Computed values

We ran PBEsol on Ba-I ((001) in-plane biaxial strain of +1.5%) and found that its resistivity ρ at 300 K is 31.2 uOhm cm. When unstrained Ba (Im-3m) is measured, the resistivity is 36 μΩ cm (293 K, electrical conductivity).
When trigonal Mo₃SnS₇Te in P3m1 is calculated with r²SCAN+rVV10 (remark: doubtful: it includes the strain energy of another functional's geometry), the E_f is -0.67 eV per atom.
When trigonal Ba₂PbS₃ in P3̄m1 is calculated with r²SCAN+SOC, the E_f is -1.80 eV per atom.
We ran HISS on Ba2CdAl2O6 in C2/m (remark: doubtful) and found that its direction-averaged hole mass m_h (harmonic mean) is 1.339 m₀.
When cubic MnRu₂As in Fm3̄m is calculated with HISS, the net magnetization is 1.03 Bohr magnetons per atom.
We ran PBEsol on cubic RaZrO₃ in Pm3̄m and found that its highest zone-center phonon frequency of the computed cell is 762.6 cm⁻¹.
We ran mBEEF on orthorhombic ScInO₃ in Pna2₁ and found that its volume per atom is 12.0 Å^3/atom.
We ran PET-OMat-S (machine-learned potential) on tetragonal In₅As₄Sb in I4̄ (shear strain of +1.2% between the [001] and [110] directions) (remark: without LO-TO splitting) and found that its ω_max(Γ) is 205 cm⁻¹.
We ran PBEsol on rhombohedral FrBe₂BO₃F₂ in R32 and found that its direction-averaged hole mass m_h (harmonic mean) is 2.385 m₀, its G_VRH is 35.05 GPa, its VRH Young's modulus is 87.40 GPa, its C11 is 191.1 GPa and its C12 is 56.39 GPa.
When tetragonal Ru₂CuAl₃ in P4/mmm is calculated with r2SCAN, the lattice parameter a is 3.034 Å, the c lattice constant is 8.594 Å, the density ρ is 7.275 g/cm^3, the mean nearest-neighbour distance is 2.546 Å and the avg. distance from Ru to its 14 NNs is 2.746 Å.
We ran optB86b-vdW on triclinic CuPbGeAs₃ in P1 (remark: doubtful: it includes the strain energy of another functional's geometry) and found that its ΔH_mix relative to CuGe₂As₃ (Cc) and CuPb₂As₃ (Cc) is 5.611 meV per atom.
When Ti3Mo3Ge2Si in P-62m is calculated with mBEEF, the density of states within about 0.2 eV of the Fermi energy is 0.763 states/eV per atom.
When orthorhombic SiC in Imm2 (15 GPa) is calculated with PBEsol, the lowest optical-branch frequency at the BZ center (negative for an imaginary mode) is 218.9 cm⁻¹, the average lattice thermal conductivity at room temperature is 260.0 W/mK and the directionally averaged lattice thermal conductivity at room temperature without isotope scattering is 283.3 W/mK. When SiC (α, P63mc) at ambient pressure is measured, the thermal conductivity is 490 W/(m K) (300 K).
When cubic Sc₂AlGa in Fm3̄m is calculated with HSE06 (remark: without LO-TO splitting), the ω_max(Γ) is 282 cm⁻¹.
We ran MACE-MPA-0 (machine-learned potential) on monoclinic AgAlSO₅ in C2/c and found that its lowest optical-branch frequency at the BZ center (negative for an imaginary mode) is -115.5 cm⁻¹.
When triclinic Mg₂Au₄Se₅S₃ in P1 is calculated with HSE06, the computed energy band gap is 0.98 eV.
We ran PET-OMAD-S (machine-learned potential) on Ga5N2Sb3 in Imm2 and found that its lowest optical-branch frequency at the BZ center (negative for an imaginary mode) is -31.04 cm⁻¹.
When MgCdSi2As4 in I-4 is calculated with DD-RSH-CAM, the computed energy band gap is 1.83 eV.
When epsilon-Fe ((112̄0) in-plane biaxial strain of +0.75%) is calculated with LDA, the volume per atom is 9.6 Å^3/atom. In the lab, unstrained Fe (Im-3m) shows a volume of 11.64 Å³/atom (10 K, diffraction).
When rhombohedral K₅CuSbAs in R3m is calculated with PBEsol, the incompressibility is 18 GPa.
We ran PET-MAD-S 1.6 (machine-learned potential) on Ti2Ru3PtAl2 in I-4m2 and found that its C44 is 101.5 GPa, its Voigt-Reuss-Hill Poisson ratio ν_VRH is 0.261, its v_L (polycrystal) is 5.989 km s⁻¹, its transverse wave speed c_T in a polycrystalline solid is 3.406 km s⁻¹ and its elastic Debye temperature θ_D is 467.3 K.
We ran r2SCAN on tetragonal AgInSnTe₄ in I4̄ (remark: without LO-TO splitting) and found that its ω_max(Γ) is 186 cm⁻¹.
We ran PET-OMat-S (machine-learned potential) on cubic BaSrAuAg in F4̄3m and found that its incompressibility is 28 GPa.
When BiCuSeO in P4/nmm (+1.5% biaxial strain in the (001) plane) is calculated with PBEsol, the out-of-plane strain normal to (001) is -1.946 %.
When InGa2Al2As5 in I-4m2 (-3% uniaxial strain along [110]) is calculated with HSE06, the computed lowest direct band-gap energy E_dir is 1.378 eV, the strain energy E_s is 5.017 meV per atom and the uniaxial stress σ (positive in tension) is -2.158 GPa.
We ran HSE06 on monoclinic Cs₂HfCl₂I₄ in C2/m and found that its volume per atom is 42.9 Å^3/atom.
We ran HSE06 on tetragonal MgHg₄Se₂Te₃ in I4̄m2 and found that its computed energy band gap is 0.39 eV.
We ran r2SCAN on tetragonal TaIr₅Al₄ in P4/mmm and found that its volume per atom is 13.9 Å^3/atom.
We ran PBEsol on BiAlTe3 in P21/m (on the lattice of BiSbTe3) and found that its mean nearest-neighbour distance is 2.913 Å and its avg. NN distance at the Al site (6 neighbors) is 2.890 Å.
We ran LDA on hexagonal ZnTe in P6₄22 (remark: without LO-TO splitting) and found that its ω_max(Γ) is 209 cm⁻¹. In experiments on ZnTe (zinc blende, F-43m), the highest zone-centre phonon is 177 cm⁻¹ (single crystal, 300 K, off-resonance Raman).
When Sb4Se4BrCl3 in P3m1 is calculated with MACE-MPA-0+D3(BJ) (machine-learned potential), the volume per atom is 29.8 Å^3/atom.
We ran r2SCAN on cubic LiTaPtZn in F4̄3m and found that its electron band mass is 0.34 m₀.